First-principles data

CsNaCaI$_3$Br [#62], temperature: 300 | DFT (r2SCAN) | r2SCAN Boltzmann-transport lattice thermal conductivity κ$_l$ along the best-conducting direction at 300 K 0.59 W/mK | κ$_L$ (avg., isotopically pure, 300 K, r2SCAN-BTE) 0.36 W/mK | four-phonon contribution to the total scattering rate of heat-carrying phonons at 300 K (BTE, r2SCAN) 21.0 % | phonon MFP at 50% of cumulative κ$_L$ at 300 K from the Boltzmann transport equation with r2SCAN 4.5 nm | lattice thermal conductivity along the a axis at 300 K from the Boltzmann transport equation with r2SCAN 0.30 W/mK | r2SCAN lattice thermal conductivity κ$_L$ in the b direction at 300 K from the phonon Boltzmann equation 0.59 W/mK
ZnSiAs2 [P-4m2], temperature: 300 | r²SCAN+rVV10 | r2SCAN Boltzmann-transport lattice thermal conductivity κ$_l$ along the best-conducting direction at 300 K 32.82 W/mK | κ$_L$ (avg., isotopically pure, 300 K, r2SCAN-BTE) 31.36 W/mK | four-phonon contribution to the total scattering rate of heat-carrying phonons at 300 K (BTE, r2SCAN) 10.6 % | phonon MFP at 50% of cumulative κ$_L$ at 300 K from the Boltzmann transport equation with r2SCAN 179.8 nm | lattice thermal conductivity along the a axis at 300 K from the Boltzmann transport equation with r2SCAN 32.82 W/mK | r2SCAN lattice thermal conductivity κ$_L$ in the b direction at 300 K from the phonon Boltzmann equation 32.82 W/mK [measured: ZnSiAs2 (I-42d): thermal conductivity = 14 W/(m K) (300 K)]
ZrSiO4 [I41/amd], temperature: 300 | DFT (r2SCAN) | r2SCAN Boltzmann-transport lattice thermal conductivity κ$_l$ along the best-conducting direction at 300 K 23.72 W/mK | κ$_L$ (avg., isotopically pure, 300 K, r2SCAN-BTE) 21.48 W/mK | four-phonon contribution to the total scattering rate of heat-carrying phonons at 300 K (BTE, r2SCAN) 4.0 % | phonon MFP at 50% of cumulative κ$_L$ at 300 K from the Boltzmann transport equation with r2SCAN 52.9 nm | lattice thermal conductivity along the a axis at 300 K from the Boltzmann transport equation with r2SCAN 19.75 W/mK | r2SCAN lattice thermal conductivity κ$_L$ in the b direction at 300 K from the phonon Boltzmann equation 19.75 W/mK [measured: thermal conductivity = 0.0401 W/(cm K), or 4.01 W/(m K) (zircon, single crystal, in the basal plane, 318.7 K, natural crystal with some impurity)]
CuAsTeSe [#14], temperature: 300 | r²SCAN+rVV10 | r2SCAN Boltzmann-transport lattice thermal conductivity κ$_l$ along the best-conducting direction at 300 K 3.85 W/mK | κ$_L$ (avg., isotopically pure, 300 K, r2SCAN-BTE) 2.81 W/mK | four-phonon contribution to the total scattering rate of heat-carrying phonons at 300 K (BTE, r2SCAN) 11.8 % | phonon MFP at 50% of cumulative κ$_L$ at 300 K from the Boltzmann transport equation with r2SCAN 27.9 nm | lattice thermal conductivity along the a axis at 300 K from the Boltzmann transport equation with r2SCAN 0.91 W/mK | r2SCAN lattice thermal conductivity κ$_L$ in the b direction at 300 K from the phonon Boltzmann equation 3.85 W/mK